Simulation summary

BiS<sub>3</sub>ScSe<sub>2</sub>Sn<sub>2</sub> [Cm] | r2SCAN meta-GGA | calculated smallest direct gap: 0.818 eV
MgSSe<sub>2</sub>Zn<sub>2</sub> [Imm2] | MACE-MPA-0 (machine-learned potential) | formation energy: -0.9 eV per atom
CrPt2In [P4/mmm] | HSE06 hybrid DFT | largest spin moment on one atom: 3.962 μB
Al<sub>4</sub>AuGe<sub>2</sub>Sc<sub>2</sub> [I4/mmm] | DFT (PBEsol) | formation energy: -0.5 eV per atom
Ga<sub>2</sub>NiRh<sub>3</sub> [P-3m1] | MACE-MPA-0 (machine-learned potential) | shear modulus (Hill average): 57.22 GPa | Young's modulus (Hill average): 156.7 GPa | elastic constant C11: 303.9 GPa | elastic constant C12: 167.9 GPa | elastic constant C13: 129.9 GPa | elastic constant C33: 327.6 GPa
AlIrO<sub>4</sub> [Cmmm] | vdW-DF (remark: doubtful: it includes the strain energy of another functional's geometry) | energy relative to the I41md order: 55.67 meV/atom
Ag<sub>2</sub>Au<sub>2</sub>BaSe<sub>8</sub>Sn<sub>2</sub>Sr [P2], (001) in-plane biaxial strain of +2% | revM11 | calculated smallest direct gap: 5.268 eV
La<sub>2</sub>Ni<sub>3</sub> [Cmce], +2% [001] uniaxial strain | MS2 | calculated band gap: 0.0 eV
beta-BeO, (001) in-plane biaxial strain of +0.5% | DFT (PBEsol) | strain normal to the (001) plane: -0.245 %
L21 AlCo<sub>2</sub>Ta, (110) in-plane biaxial strain of -2% | OFR2 | calculated band gap: 0.0 eV
Fe<sub>2</sub>MnTi<sub>3</sub> [P4/mmm] | TM (remark: doubtful) | magnetic moment: 0.1 μB per atom
BiGaSe<sub>4</sub> [Cmmm] | MACE-MPA-0 (machine-learned potential) | volume: 28 Å³ per atom
Au<sub>5</sub>Ta [P4/mmm] | LAK | density of states within about 0.2 eV of the Fermi level: 0.407 states/eV per atom
Ag<sub>6</sub>O<sub>8</sub>SSn [I4<sub>1</sub>/amd] | r2SCAN meta-GGA | volume: 15 Å³ per atom
Li<sub>2</sub>S<sub>4</sub>W [I-42m] | r²SCAN+rVV10 | formation energy: -1.0 eV per atom
Ga<sub>2</sub>In<sub>2</sub>SeTe<sub>5</sub> [P1] | DFT (PBEsol) | calculated band gap: 0.5 eV
Ba<sub>2</sub>MgO<sub>6</sub>S [Fm-3m] | GW (G0W0@PBE) | calculated smallest direct gap: 3.457 eV
Ag<sub>2</sub>CuFeO<sub>8</sub>P<sub>2</sub> [P-4] | HSE06 hybrid DFT (remark: doubtful: it relaxed to a cell whose proportions differ from the given one's by over 8%) | magnetic moment: 0.4 μB per atom
Ga<sub>3</sub>Rh<sub>4</sub>Sc [Pmmm] | BLYP | density of states within about 0.2 eV of the Fermi level: 0.311 states/eV per atom
Mg<sub>2</sub>O<sub>6</sub>PY [R3] | rSCAN | hole mass (harmonic mean over directions): 5.871 m_e
FeLa<sub>2</sub>LiO<sub>6</sub> [R-3], +0.75% [0001] uniaxial strain | r2SCAN meta-GGA (remark: not the ground state; doubtful) | hole mass (harmonic mean over directions): 1.681 m_e
Na<sub>2</sub>Se<sub>4</sub>SiSr [I-42m] | HSE06 hybrid DFT | density: 3.647 g/cm³ | mean distance to the nearest neighbour: 2.529 Å | lattice constant a: 7.506 Å | lattice constant c: 7.719 Å | mean distance from the Sr site to its 18 nearest neighbours: 3.826 Å
Fe<sub>3</sub>Zn [R-3m], ferromagnetic | r2SCAN meta-GGA | magnetic moment: 2.1 μB per atom
Fe<sub>2</sub>Sn [P-3m1], ferromagnetic | r2SCAN meta-GGA | calculated band gap: 0.0 eV
AsO<sub>8</sub>SbSrZr [Cm] | DD-RSH-CAM | calculated smallest direct gap: 6.913 eV
alpha-F<sub>2</sub>Kr | HSE06+D3(BJ) (remark: doubtful: it includes the strain energy of another functional's geometry) | energy relative to the P42/mnm structure: 0.25 meV/atom
wurtz-stannite Cu<sub>2</sub>MgS<sub>4</sub>Si, (100) in-plane biaxial strain of +1.5% | r2SCAN meta-GGA | volume: 19 Å³ per atom; vs experiment: unstrained Cu2MgS4Si (Pmn21): volume = 18.83 Å³/atom (293 K, diffraction)
GaN<sub>2</sub>NiZr<sub>4</sub> [P-6m2], (0001) in-plane biaxial strain of -1.5% | DFT (PBEsol) | volume: 15 Å³ per atom
TiPt7 [I4/mmm] | r2SCAN meta-GGA | formation energy: -0.5 eV per atom
C<sub>2</sub>Mg<sub>2</sub>NbZr<sub>3</sub> [P-6m2] | MACE-MPA-0 (machine-learned potential) | highest zone-centre vibration of the computed cell: 492.4 cm⁻¹ | energy relative to the P3m1 order with 17% unlike pairs: -0.633 meV/atom
ordered Zr<sub>0.5</sub>Ti<sub>0.5</sub>O<sub>2</sub> [P2/c], (010) in-plane biaxial strain of -2% | SevenNet-l3i5 (machine-learned potential) | energy relative to the unstrained cell: 10.70 meV/atom | mean in-plane stress, positive in tension: -7.841 GPa
Cu<sub>4</sub>Sc<sub>3</sub> [I4/mmm], (001) in-plane biaxial strain of +1.6% | HSE06 hybrid DFT | calculated band gap: 0.0 eV